Relaxed structures from a DFT study of interstitial Pt in ZnO (P63mc)

They can include metastable forms and reference structures, such as a clean host or a free molecule. Learned potentials proposed many of the starting structures, and made any amorphous part.

A periodic cell (O36PtZn36, charge +1, net moment 1 μB), relaxed in HSE06 with forces of up to 0.20 eV/Å left:
73
Lattice="9.7064 0 0 4.8532 8.406 0 0 0 10.4233" pbc="T T T"
Zn 6.505 7.42 0.008
Zn 12.902 7.422 0.004
Zn 8.034 4.705 0.075
Zn 11.376 4.709 0.071
Pt 9.711 2.702 0.838
O 3.203 1.911 1.971
O 6.491 1.911 1.969
O 4.847 4.696 1.957
O 6.455 7.532 1.973
O 9.701 7.54 1.969
O 12.946 7.531 1.967
O 8.063 4.791 2.07
O 11.338 4.793 2.066
Zn 4.847 1.002 2.553
O 9.702 1.897 2.577
Zn 3.232 3.782 2.603
Zn 6.461 3.781 2.605
Zn 4.846 6.556 2.568
Zn 8.084 6.66 2.629
Zn 11.318 6.661 2.63
Zn 1.701 0.917 2.718
Zn 7.997 0.917 2.706
Zn 9.701 4.111 2.928
O 4.849 0.949 4.527
O 4.848 6.536 4.537
O 3.236 3.778 4.572
O 6.46 3.777 4.574
O 8.112 6.566 4.592
O 11.291 6.568 4.593
O 1.651 0.928 4.705
O 8.048 0.93 4.694
O 9.702 3.797 4.816
Zn 3.29 1.926 5.17
Zn 6.412 1.923 5.168
Zn 9.701 1.864 5.158
Zn 4.849 4.693 5.226
Zn 6.459 7.423 5.175
Zn 12.945 7.428 5.174
Zn 9.702 7.525 5.242
Zn 8.017 4.733 5.266
Zn 11.388 4.734 5.265
O 3.301 1.915 7.133
O 6.384 1.914 7.132
O 6.476 7.351 7.136
O 12.919 7.352 7.135
O 4.843 4.658 7.196
O 8.064 4.653 7.221
O 11.329 4.653 7.22
O 9.695 7.488 7.219
O 9.697 1.748 7.295
Zn 1.801 0.817 7.526
Zn 7.883 0.817 7.532
Zn 9.696 3.706 7.644
Zn 3.236 3.739 7.848
Zn 6.45 3.738 7.847
Zn 4.843 6.511 7.828
Zn 4.842 0.945 7.872
Zn 8.104 6.508 7.853
Zn 11.287 6.509 7.85
Zn 9.704 1.263 9.36
O 1.802 0.749 9.54
O 7.898 0.754 9.542
O 9.703 3.791 9.656
O 4.847 0.971 9.831
O 3.222 3.739 9.82
O 6.48 3.738 9.818
O 4.849 6.549 9.806
O 8.119 6.507 9.819
O 11.286 6.511 9.817
Zn 3.175 1.862 10.41
Zn 6.521 1.861 10.409
Zn 4.852 4.657 10.413
Zn 9.702 7.508 10.418

A periodic cell (O36PtZn36), relaxed in HSE06:
73
Lattice="9.7064 0 0 4.8532 8.406 0 0 0 10.4233" pbc="T T T"
Zn 6.569 1.894 0.039
Zn 8.107 4.659 0.01
Zn 9.732 7.375 0.038
Zn 12.985 7.447 0.04
O 9.588 1.914 1.917
O 4.933 4.711 1.924
O 11.22 4.741 1.92
O 6.47 7.376 1.921
O 6.477 1.89 1.988
O 8.079 4.671 1.98
O 9.685 7.447 1.987
O 12.952 7.46 2.017
O 3.136 1.921 2.052
Zn 1.434 0.834 2.297
Zn 3.225 3.938 2.293
Zn 4.835 0.938 2.423
Zn 6.478 3.734 2.636
Zn 9.683 3.742 2.616
Zn 8.087 6.524 2.635
Zn 8.048 0.926 2.655
Zn 4.863 6.527 2.675
Zn 11.304 6.568 2.656
Zn 2.776 2.136 4.157
O 1.349 0.867 4.298
O 3.159 4.007 4.296
O 4.912 0.893 4.383
O 8.03 0.93 4.618
O 6.468 3.728 4.602
O 9.706 3.735 4.592
O 4.886 6.518 4.631
O 8.092 6.54 4.601
O 11.295 6.589 4.619
Zn 9.643 1.862 5.209
Zn 4.803 4.6 5.197
Zn 8.072 4.678 5.204
Zn 11.297 4.727 5.213
Zn 12.963 7.458 5.199
Zn 6.508 7.551 5.196
Zn 6.436 1.873 5.271
Zn 9.682 7.495 5.279
Pt 3.945 1.455 6.08
O 9.781 1.836 7.175
O 4.888 4.636 7.183
O 8.117 4.649 7.172
O 11.386 4.615 7.18
O 13.005 7.432 7.176
O 6.516 7.455 7.181
O 6.607 1.817 7.286
O 9.813 7.371 7.295
Zn 8.204 0.868 7.826
Zn 6.51 3.701 7.796
Zn 9.733 3.715 7.766
Zn 4.91 6.502 7.764
Zn 8.132 6.513 7.798
Zn 11.437 6.464 7.829
Zn 1.618 0.87 7.881
O 3.289 1.839 7.917
Zn 3.288 3.769 7.89
Zn 5.147 0.759 8.117
O 9.704 3.737 9.74
O 4.862 6.533 9.742
O 8.107 0.888 9.795
O 6.511 3.723 9.774
O 8.117 6.508 9.777
O 11.372 6.543 9.797
O 1.58 0.892 9.916
O 3.253 3.791 9.924
O 4.928 0.891 10.035
Zn 3.239 1.865 10.298
Zn 9.672 1.894 10.38
Zn 4.933 4.693 10.382
Zn 11.282 4.687 10.382
Zn 6.49 7.396 10.38

A periodic cell (O36PtZn36, charge +1, net moment 1 μB), relaxed in DD-RSH-CAM with forces of up to 0.34 eV/Å left:
73
Lattice="9.7064 0 0 4.8532 8.406 0 0 0 10.4233" pbc="T T T"
Zn 6.499 7.437 0.003
Zn 12.905 7.438 0
Zn 8.029 4.711 0.065
Zn 11.379 4.717 0.064
Pt 9.713 2.718 0.859
O 3.205 1.902 1.974
O 6.488 1.902 1.973
O 4.847 4.692 1.962
O 6.456 7.529 1.974
O 9.7 7.528 1.971
O 12.944 7.53 1.971
O 8.065 4.779 2.066
O 11.335 4.782 2.065
Zn 4.846 0.989 2.553
O 9.702 1.904 2.578
Zn 3.231 3.775 2.6
Zn 6.462 3.774 2.602
Zn 4.846 6.556 2.566
Zn 8.079 6.644 2.621
Zn 11.32 6.646 2.621
Zn 1.695 0.916 2.717
Zn 8.002 0.918 2.711
Zn 9.7 4.094 2.931
O 4.848 0.941 4.528
O 4.848 6.534 4.537
O 3.235 3.772 4.573
O 6.461 3.772 4.574
O 8.108 6.557 4.587
O 11.295 6.558 4.587
O 1.653 0.926 4.705
O 8.045 0.926 4.701
O 9.703 3.797 4.824
Zn 3.291 1.919 5.174
Zn 6.408 1.917 5.173
Zn 9.701 1.861 5.151
Zn 4.848 4.689 5.22
Zn 6.462 7.42 5.178
Zn 12.942 7.423 5.178
Zn 9.702 7.511 5.233
Zn 8.016 4.727 5.273
Zn 11.388 4.729 5.275
O 3.305 1.916 7.136
O 6.384 1.914 7.135
O 6.477 7.359 7.136
O 12.92 7.362 7.136
O 4.846 4.666 7.196
O 8.063 4.657 7.228
O 11.333 4.657 7.23
O 9.698 7.484 7.214
O 9.699 1.762 7.302
Zn 1.8 0.823 7.528
Zn 7.889 0.824 7.534
Zn 9.697 3.724 7.66
Zn 3.244 3.741 7.843
Zn 6.446 3.739 7.841
Zn 4.844 6.516 7.821
Zn 8.102 6.517 7.846
Zn 11.293 6.518 7.845
Zn 4.844 0.941 7.86
Zn 9.701 1.302 9.335
O 1.797 0.765 9.538
O 7.899 0.768 9.541
O 9.705 3.77 9.681
O 4.847 0.965 9.824
O 3.222 3.742 9.818
O 6.476 3.742 9.817
O 8.112 6.513 9.817
O 11.291 6.517 9.816
O 4.849 6.552 9.804
Zn 3.186 1.862 10.409
Zn 6.509 1.863 10.408
Zn 4.85 4.665 10.418
Zn 9.701 7.502 10.422

A periodic cell (O36PtZn36), relaxed in DD-RSH-CAM with forces of up to 0.16 eV/Å left:
73
Lattice="9.7064 0 0 4.8532 8.406 0 0 0 10.4233" pbc="T T T"
Zn 6.566 1.894 0.037
Zn 8.105 4.659 0.003
Zn 9.729 7.377 0.037
Zn 12.979 7.449 0.028
O 9.596 1.913 1.917
O 4.928 4.712 1.923
O 11.226 4.737 1.919
O 6.468 7.378 1.923
O 6.485 1.892 1.987
O 8.079 4.671 1.977
O 9.688 7.442 1.987
O 12.949 7.461 2.013
O 3.144 1.916 2.064
Zn 1.439 0.836 2.304
Zn 3.227 3.932 2.302
Zn 4.852 0.929 2.417
Zn 6.477 3.738 2.633
Zn 9.683 3.744 2.613
Zn 8.085 6.524 2.633
Zn 8.055 0.928 2.651
Zn 4.861 6.528 2.668
Zn 11.306 6.562 2.654
Zn 2.836 2.1 4.146
O 1.369 0.873 4.299
O 3.161 3.983 4.299
O 4.889 0.908 4.386
O 8.035 0.932 4.616
O 6.466 3.731 4.602
O 9.707 3.734 4.591
O 4.876 6.523 4.627
O 8.088 6.542 4.601
O 11.295 6.584 4.618
Zn 9.655 1.858 5.202
Zn 4.803 4.609 5.194
Zn 8.073 4.678 5.203
Zn 11.304 4.718 5.205
Zn 6.498 7.545 5.194
Zn 12.956 7.462 5.203
Zn 6.44 1.873 5.26
Zn 9.683 7.493 5.266
Pt 3.943 1.457 6.101
O 9.779 1.836 7.175
O 4.881 4.637 7.186
O 11.385 4.618 7.179
O 8.117 4.65 7.172
O 12.998 7.436 7.179
O 6.512 7.46 7.185
O 6.598 1.82 7.281
O 9.806 7.379 7.289
Zn 8.196 0.876 7.82
Zn 6.507 3.703 7.797
Zn 9.734 3.716 7.767
Zn 4.905 6.505 7.764
Zn 8.13 6.515 7.799
Zn 11.426 6.468 7.823
Zn 1.615 0.875 7.892
O 3.288 1.839 7.94
Zn 3.284 3.769 7.901
Zn 5.141 0.764 8.119
O 9.704 3.736 9.743
O 4.862 6.532 9.744
O 8.106 0.892 9.793
O 6.507 3.725 9.778
O 8.114 6.51 9.78
O 11.366 6.541 9.795
O 1.578 0.893 9.926
O 3.251 3.791 9.935
O 4.932 0.888 10.038
Zn 3.243 1.863 10.284
Zn 9.67 1.893 10.381
Zn 4.929 4.695 10.384
Zn 11.282 4.688 10.383
Zn 6.487 7.397 10.383

A periodic cell (O36PtZn36, charge +1, net moment 1 μB), relaxed in HSE06:
73
Lattice="9.7064 0 0 4.8532 8.406 0 0 0 10.4233" pbc="T T T"
Zn 8.103 4.657 0.017
Zn 12.98 7.445 0.031
Zn 6.557 1.895 0.058
Zn 9.722 7.38 0.058
O 9.594 1.907 1.925
O 4.931 4.704 1.925
O 11.224 4.734 1.927
O 6.47 7.372 1.923
O 6.462 1.881 2.012
O 8.079 4.666 1.987
O 9.682 7.459 2.011
O 12.952 7.455 2.006
O 3.129 1.919 2.086
Zn 1.415 0.813 2.321
Zn 3.229 3.955 2.314
Zn 4.825 0.939 2.437
Zn 8.049 0.915 2.636
Zn 6.479 3.735 2.635
Zn 9.681 3.739 2.615
Zn 8.083 6.516 2.633
Zn 11.31 6.566 2.638
Zn 4.857 6.524 2.659
Zn 2.704 2.171 4.15
O 1.362 0.853 4.332
O 3.171 3.994 4.329
O 4.906 0.899 4.445
O 8.046 0.913 4.603
O 6.467 3.718 4.607
O 9.711 3.728 4.594
O 4.883 6.514 4.619
O 8.097 6.543 4.606
O 11.312 6.579 4.605
Zn 9.643 1.858 5.217
Zn 4.821 4.623 5.202
Zn 8.077 4.673 5.205
Zn 11.296 4.724 5.22
Zn 12.97 7.45 5.207
Zn 6.49 7.515 5.201
Zn 6.531 1.89 5.285
Zn 9.711 7.406 5.289
Pt 3.967 1.446 6.044
O 9.76 1.843 7.18
O 4.874 4.622 7.185
O 11.366 4.625 7.184
O 8.105 4.653 7.172
O 12.997 7.433 7.179
O 6.517 7.468 7.184
O 6.585 1.818 7.279
O 9.798 7.387 7.283
Zn 8.192 0.866 7.838
O 3.263 1.85 7.775
Zn 6.507 3.709 7.814
Zn 9.717 3.722 7.778
Zn 4.907 6.499 7.764
Zn 8.121 6.508 7.816
Zn 11.426 6.471 7.839
Zn 1.561 0.865 7.914
Zn 3.261 3.814 7.923
Zn 5.172 0.742 8.138
O 9.7 3.735 9.747
O 4.859 6.53 9.738
O 8.095 0.893 9.801
O 6.505 3.717 9.784
O 8.117 6.51 9.786
O 11.357 6.546 9.802
O 1.591 0.902 9.904
O 3.246 3.77 9.911
O 4.902 0.902 10.028
Zn 3.227 1.868 10.371
Zn 9.665 1.895 10.388
Zn 4.928 4.691 10.385
Zn 11.275 4.687 10.389
Zn 6.486 7.394 10.383

A periodic cell (O36PtZn36, charge +1, net moment 1 μB), relaxed in DD-RSH-CAM with forces of up to 0.13 eV/Å left:
73
Lattice="9.7064 0 0 4.8532 8.406 0 0 0 10.4233" pbc="T T T"
Zn 4.883 4.632 0.002
Zn 11.286 4.635 0
Zn 6.41 1.91 0.064
Zn 9.762 1.915 0.061
Pt 12.948 8.313 0.856
O 3.229 1.89 1.961
O 4.838 4.729 1.973
O 8.082 4.727 1.971
O 11.327 4.728 1.97
O 6.439 7.506 1.974
O 9.725 7.507 1.973
O 6.449 1.977 2.065
O 9.716 1.98 2.062
Zn 1.613 0.974 2.602
Zn 4.844 0.973 2.602
Zn 3.229 3.754 2.567
Zn 6.461 3.843 2.622
Zn 9.703 3.844 2.622
Zn 8.082 6.594 2.554
O 12.936 7.509 2.585
Zn 4.931 6.519 2.72
Zn 11.236 6.52 2.714
Zn 8.082 1.295 2.935
O 3.23 3.731 4.538
O 8.083 6.546 4.529
O 1.618 0.969 4.574
O 4.843 0.969 4.574
O 6.49 3.756 4.588
O 9.677 3.757 4.589
O 4.887 6.529 4.709
O 11.281 6.53 4.704
O 8.084 0.994 4.825
Zn 3.231 1.885 5.22
Zn 4.843 4.618 5.178
Zn 11.325 4.62 5.177
Zn 8.084 4.71 5.233
Zn 6.525 7.523 5.174
Zn 9.644 7.521 5.173
Zn 12.937 7.466 5.153
Zn 6.398 1.924 5.27
Zn 9.771 1.925 5.27
O 4.859 4.559 7.137
O 11.303 4.56 7.136
O 6.54 7.519 7.135
O 9.62 7.519 7.134
O 3.228 1.862 7.195
O 6.445 1.857 7.224
O 9.717 1.858 7.224
O 8.08 4.684 7.215
O 12.934 7.365 7.303
Zn 5.037 6.428 7.533
Zn 11.123 6.428 7.535
Zn 8.081 0.924 7.648
Zn 1.625 0.938 7.843
Zn 4.83 0.938 7.843
Zn 3.227 3.712 7.822
Zn 6.484 3.714 7.849
Zn 9.676 3.716 7.847
Zn 8.08 6.547 7.864
Zn 12.937 6.912 9.333
O 5.029 6.367 9.541
O 11.139 6.37 9.542
O 8.086 0.973 9.668
O 1.605 0.938 9.819
O 4.858 0.937 9.818
O 6.496 3.712 9.817
O 9.672 3.716 9.817
O 3.23 3.751 9.804
O 8.082 6.569 9.827
Zn 3.232 1.863 10.416
Zn 8.083 4.702 10.421
Zn 6.42 7.465 10.407
Zn 9.745 7.464 10.408
